Simulation summary

Crystal & Symmetry & System & Theory & Remark & Result & lab value \\
\hline
SrPdO$_{2}$ & P4/mmm & - & DFT-PBE & - & C$_{33}$ 131.4 GPa; C$_{44}$ 34.78 GPa; VRH Poisson's ratio 0.288; isotropic aggregate V$_{P}$ 5.242 km s⁻¹; S-wave velocity of the polycrystalline material 2.860 km s⁻¹; Debye temperature derived from elastic moduli 386.6 K & - \\
In2TeSe & R3m & - & PBE+D3(BJ) & without LO-TO splitting & highest optical phonon frequency at Γ 209 cm-1 & - \\
HfZrTaN3 & P3m1 & - & SevenNet-0 (machine-learned potential) & - & Hill-averaged shear modulus G$_{H}$ 77.93 GPa; Young's modulus E in the Hill approximation 215.3 GPa; C$_{11}$ 402.8 GPa; C$_{12}$ 244.8 GPa; C$_{13}$ 266.2 GPa; C$_{33}$ 364.5 GPa & - \\
ScTaO$_{4}$ & Cmc2$_{1}$ & +1.2% uniaxial strain along [100] & DFT-r2SCAN & - & calculated E$_{g}$ 4.14 eV & - \\
BiI$_{3}$ & P$\bar{3}$ & +2.4% biaxial strain in the (0001) plane & PBE+D3(BJ) & - & average volume per atom 47.0 Å^3/atom & unstrained BiI3 (P-3): volume 41.94 Å³/atom (diffraction) \\
TiMnO$_{4}$ & Cmmm & - & DFT-PBE & - & largest local magnetic moment (spin contribution) 2.437 μ_B & - \\
GeScSbSe4 & I-4m2 & - & DFT-PBEsol & - & density 5.456 g/cm3; average nearest-neighbour interatomic distance 2.724 angstrom; a-axis lattice constant 5.552 angstrom; unit cell dimension c 10.97 angstrom; Sc-site bond length averaged over the 6 nearest neighbours 2.736 angstrom & - \\
WTeReSe$_{9}$ & P3m1 & - & PET-OMAD-S (machine-learned potential) & - & lowest optical-branch frequency at the BZ center (negative for an imaginary mode) -46.64 cm-1 & - \\
RhAg$_{4}$ & P$\bar{1}$ & on the lattice of CoAg4 & DFT-r2SCAN & - & DOS within ~0.4 eV of E$_{F}$ 0.465 states/eV per atom & - \\
In5ScN6 & Cm & - & DFT-PBE & - & CBM effective mass 0.08 mₑ & - \\
HfW$_{2}$MoN$_{4}$ & P$\bar{3}$m1 & +3% biaxial strain in the (10-10) plane, other dimensions held & DFT-r2SCAN & - & DOS within ~0.2 eV of E$_{F}$ 0.365 states/eV per atom; total energy per atom referenced to zero strain 47.66 meV atom⁻¹; average in-plane stress (tensile positive) 22.95 GPa & - \\
ordered Ga$_{1.5}$Al$_{0.5}$O$_{3}$ & Cm & - & HSE06@PBE & - & calculated E$_{g}$ 4.49 eV & Ga1.5Al0.5O3 (alloy, monoclinic beta, C2/m): band gap 5.15 eV (film, XPS energy loss onset) \\